Compound, Symmetry, System, Method, Remark, Result, measured
monoclinic SnGeSiN4, "Pm, monoclinic", "point defect Sb_Ge (site 1 of 2), 1 in 4", PET-OMat-S (machine-learned potential), -, substitution energy 2.59 eV, -
monoclinic CoNiGeSi, "P21, monoclinic", -, PBEsol, -, lattice constant a 4.505 Å; lattice constant b 4.526 Å; lattice constant c 4.518 Å; density 7.873 g/cm³; mean distance to the nearest neighbour 2.335 Å; β of the conventional cell 90.80 °, -
trigonal Ga2SeS, "P3m1, trigonal", -, PBE+D3(BJ), -, volume 22.9 Å³/atom, -
trigonal GaAl2As3, "P3m1, trigonal", -, HSE06@PBE, -, calculated widest gap near the Fermi level 1.919 eV; calculated gap between filled and empty levels 1.919 eV, -
YPtZn, I4mm, "(110) surface, 12.4 Å film", revPBE, doubtful: it includes the strain energy of another functional's geometry, surface energy 0.67 J/m2, -
rhombohedral Ga5PAs4, "R3m, rhombohedral", -, PET-OMAD-S+D3(BJ) (machine-learned potential), without LO-TO splitting, highest zone-center phonon 364 cm-1, -
CsTlP2S6, Imm2, "(100) surface, 14.2 Å film", PBEsol, -, surface energy 0.09 J/m2, -
monoclinic Hf2TiIrSi4, "Pm, monoclinic", "point defect Zr_Hf (site 1 of 2), 25% Zr", r2SCAN, -, density of states within about 0.4 eV of the Fermi level 0.437 states/eV per atom, -
tetragonal IrGa3, "P42/mnm, tetragonal", -, RPBE, -, density of states within about 0.4 eV of the Fermi level 0.181 states/eV per atom, -
hexagonal diamond Sn, P63/mmc, "(0001) surface, 3.8 Å film, hydrogen-capped", rSCAN, -, calculated smallest direct gap 0.975 eV, bulk Sn (Fd-3m): band gap = 0 eV (at an unstated temperature)
orthorhombic Fe2CoNi, "Pmmm, orthorhombic", -, PBEsol, -, volume 10.8 Å³/atom, -
1T-Nb2CS2, P-3m1, "sheet, 2 layers", optB88-vdW, -, density of states within about 0.2 eV of the Fermi level 0.267 states/eV per atom, -
MgCdSe2, R3m, "(11-20) surface, 8.5 Å film", WC, -, ionization potential 6.02 eV, -
triclinic Ge3Sc2Se3Te3, "P-1, triclinic", "point defect As_Se (6-fold site), 1 in 9", LDA, -, substitution energy 0.69 eV, -
Ge2NPO, Cc, "(010) surface, 9.3 Å film", HSE06@PBE, -, electron affinity 4.11 eV, -
tetragonal KSbF6, "P42/mcm, tetragonal", -, SCAN, doubtful: it includes the strain energy of another functional's geometry, formation energy -2.76 eV/atom, -
trigonal PtCu5, "P-3m1, trigonal", -, PET-OMat-S (machine-learned potential), -, volume 12.7 Å³/atom, -
Cs2AgSbCl6 double perovskite, Fm-3m, -, LDA, -, volume 28.0 Å³/atom, "volume = 30.32 Å³/atom (213 K, diffraction)"
HfZr2TiN4, P2/m, -, PBEsol, -, density of states within about 0.4 eV of the Fermi level 0.363 states/eV per atom, -
SnGe4Te5, Cm, "(010) surface, 8.4 Å film", PBE, -, calculated smallest direct gap 0.679 eV, -
matlockite (PbFCl), -, "point defect In_Pb, under -1.5% of biaxial strain in the (001) plane, 12.5% In", PBE, -, lattice constant a 4.081 Å; lattice constant c 7.525 Å; mean distance from the doped site to its 4 nearest neighbours 2.346 Å; change in volume per atom -0.439 %, -
rhombohedral NiAu (10-10) surface, "R-3m, rhombohedral", 6.5 Å film, PBEsol, doubtful: it includes the strain energy of another functional's geometry, surface energy 1.71 J/m2, -
rhombohedral HfSiC2 (11-20) surface, "R3m, rhombohedral", 8.2 Å film, PBEsol, "doubtful: the cell, or its vacuum, may be too small for this result", surface energy 1.65 J/m2, -
NaBiS2, -, "(11-20) film, about 8 Å thick ({110} on the underlying cubic axes)", LAK, -, electron affinity 2.77 eV, -
orthorhombic ScTaGaAl (1 1 0) surface, "Pmm2, orthorhombic", 7.1 Å film, PBEsol, -, mean distance to the nearest neighbour 2.721 Å; distance between the film's outermost nuclei 5.143 Å; shortest distance between two atoms 2.655 Å, -
cubic RuCoNiAl, "F-43m, cubic", -, PET-OMat-S (machine-learned potential), without LO-TO splitting, highest zone-center phonon 330 cm-1, -
Au9HgSn2, C2, "(100) surface, 4.4 Å film", PBE, -, work function 4.66 eV, -
ScTaC2, R-3m, "neutral Ta vacancy, 28-atom cell", PBE, -, density of states within about 0.4 eV of the Fermi level 0.334 states/eV per atom, -
Si3N4, -, "slab cut parallel to the (0001) plane, about 7 Å thick", revPBE+D3(BJ), -, ionization potential 5.50 eV, -
orthorhombic Ir3Pt (0 1 0) surface, "Pmmn, orthorhombic", 5.8 Å film, PET-OMAD-S (machine-learned potential), -, surface energy 2.73 J/m2, -
diamond (C), -, "(1 1 0) surface plane, 20.1 Å film, hydrogen-capped", PBEsol, -, electron affinity 0.96 eV, -
tetragonal KLaTi2O6 (1 0 0) surface, "I-42m, tetragonal", 5.5 Å film, PBE, -, electron affinity 1.95 eV, -